DFT results

We ran GGA-PBEsol on AsO7SbZn2 (space group #12) and found that its calculated direct band gap is 1.654 eV.

We ran MACE-MPA-0 (machine-learned potential) on zinc blende indium(III) antimonide (space group #216) (-1% [110] uniaxial strain) and found that its volume per atom is 36.0 A^3/atom. When unstrained InSb (F-43m) is measured, the volume is 34.12 Å³/atom (diffraction).

We ran GGA-PBEsol on Ge2STe (space group #129) (at 3 GPa) (remark: doubtful) and found that its near-Fermi-level density of states (DOS, window half-width ≈ 0.2 eV) is 0.063 states/eV per atom.

We ran GGA-PBEsol on Co4FePt3 (space group #139) (ε_biax = +3% in the (001) plane) (remark: doubtful) and found that its elastic strain energy is 19.35 meV atom⁻¹.

We ran rev-vdW-DF2 on MoSe4Sn (space group #187) and found that its formation energy from the elements is -0.28 eV per atom.

We ran GGA-PBEsol on AuBiSe4 (space group #10) and found that its avg. 1NN shell distance (Se site) is 2.906 Å.

We ran r2SCAN+D3(BJ) on H4SnN2F2 (space group C2/m) (+1.5% shear strain between [001] and [010]) and found that its elastic strain energy is 0.041 meV atom⁻¹ and its shear stress σs is 0.117 GPa.

We ran GFN1-xTB (tight binding) on WMo3S3Se5 (space group P3m1) (+3% shear strain between [0001] and [1-100]) (remark: doubtful: it relaxed to a cell whose proportions differ from the given one's by over 8%) and found that its calculated direct band gap is 0.193 eV.

We ran GGA-PBEsol on orthorhombic sodium tantalum oxide (space group #62) (at 8 GPa) and found that its calculated electronic band gap is 2.92 eV. In experiments on NaTaO3 (perovskite, Pnma) at ambient pressure, the band gap is 4.0 eV (powder, solid-state synthesis at 850 °C).

When GeSn3Si2N8 (space group C2) (-0.75% biaxial strain in the (001) plane) is calculated with GGA-PBEsol, the effective mass of electrons is 0.22 mₑ.

We ran vdW-DF-cx on O12Re3W (space group #25) (remark: doubtful) and found that its near-Fermi-level density of states (DOS, window half-width ≈ 0.4 eV) is 0.346 states/eV per atom.

We ran EAM (force field) on Fe3Co10Pd (space group P3m1) and found that its elastic stiffness constant C44 is 52.98 GPa.

When Mn2Pd3Sn (space group #164) is calculated with GGA-PBE, the calculated gap between occupied and unoccupied bands at the sampled k-points (may overestimate the band gap, reported as 0 below 0.1 eV) is 0.00 eV.

When scandium aluminate (space group #161) is calculated with GGA-PBEsol, the softest optical mode frequency at q = 0 (negative if unstable) is 236.8 cm⁻¹, the direction-averaged optical dielectric constant is 4.242, the n∞ (orientational average) is 2.060 and the linear birefringence (e-ray index minus o-ray index) is -0.063.

When barium manganite (space group #160) is calculated with r2SCAN meta-GGA, the largest atomic spin magnetic moment is 2.800 Bohr magnetons. In the lab, BaMnO3 (P63/mmc) shows an ordered moment of 1.31 μB (for Mn, 1.7 K, neutron powder diffraction).

When GeSi9 (space group #8) is calculated with GGA-PBEsol, the shortest bond length from Ge to its first coordination sphere is 2.386 Å and the longest Ge–neighbour distance in the first coordination sphere is 2.398 Å.

We ran r2SCAN meta-GGA on HfO8TiZr2 (space group #111) (remark: doubtful) and found that its hole effective mass (harmonic mean over directions) is 2.442 mₑ.

We ran DFT-LDA on Hg3Mn4Pd (space group #229) and found that its net magnetic moment μ is 0.00 Bohr magnetons per atom.

We ran GGA-PBE on Ni2PbZn (space group #225) (using the Ni2ZnGe cell parameters) and found that its net magnetic moment μ is 0.00 Bohr magnetons per atom.

When Al4AsSb3 (space group #121) is calculated with GGA-PBEsol, the unit cell dimension a is 6.047 Å, the c-axis lattice parameter is 12.07 Å, the volumetric mass density is 4.123 g/cm3, the mean nearest-neighbour distance is 2.554 Å, the shortest bond length from Al to its first coordination sphere is 2.489 Å and the longest Al–neighbour distance in the first coordination sphere is 2.680 Å.

We ran GGA-PBEsol on anatase titania ([100]–[001] shear strain: +1.5%) and found that its calculated direct band gap is 2.416 eV. As measured, unstrained TiO2 (anatase, I41/amd) has a smallest direct gap of 3.5 eV.

When NbSb2Ta (space group #1) (ordered variant in Imm2) is calculated with GGA-PBEsol, the unit cell dimension a is 3.691 Å, the b-axis length is 3.699 Å, the c-axis lattice parameter is 6.599 Å, the volumetric mass density is 10.38 g/cm3 and the mean nearest-neighbour distance is 2.772 Å.

When HfO8Zr3 (space group #47) is calculated with r2SCAN meta-GGA, the volume per atom is 10.9 A^3/atom.

When HfPtS2Se2 (space group #6) is calculated with PBE+D3(BJ), the volume per atom is 20.9 A^3/atom.

We ran r2SCAN meta-GGA on AlO8Sn2V (space group #82) and found that its calculated direct band gap is 1.765 eV.

When YGe2InTe5 (space group P3m1) (-1% biaxial strain in the (0001) plane) is calculated with rev-vdW-DF2, the elastic strain energy is 1.589 meV atom⁻¹ and the mean in-plane stress σ∥ (positive = tensile) is -0.814 GPa.

We ran PBE+D3(BJ) on Mo2ReS8W (space group #156) (ε_biax = +1% in the (0001) plane) and found that its relative change in the (0001) interplanar spacing is -0.462 %.

When Al4CoRhTa2 (space group #166) (at 12 GPa) is calculated with WC, the calculated electronic band gap is 0.00 eV.

We ran TPSS on AlAuLu2Se5 (space group #156) (at 2 GPa) and found that its near-Fermi-level density of states (DOS, window half-width ≈ 0.2 eV) is 0.147 states/eV per atom.

We ran HSE06 hybrid DFT on lead(II) bromide (space group #166) and found that its calculated direct band gap is 3.374 eV. Measurements on PbBr2 (Pnma) find an optical gap of 3.97 eV (8 K, polarized reflectance).

We ran GGA-PBEsol on CsCl-type ruthenium aluminide (ε_biax = -1.5% in the (001) plane) (remark: without LO-TO splitting) and found that its highest-frequency Γ mode without LO–TO splitting is 337 cm⁻¹.

We ran HSE06@PBE on beta-Si3N4 (space group P63/m) and found that its calculated electronic band gap is 5.80 eV. Experimentally, Si3N4 (amorphous) has a band gap of 5.0 eV (stoichiometric).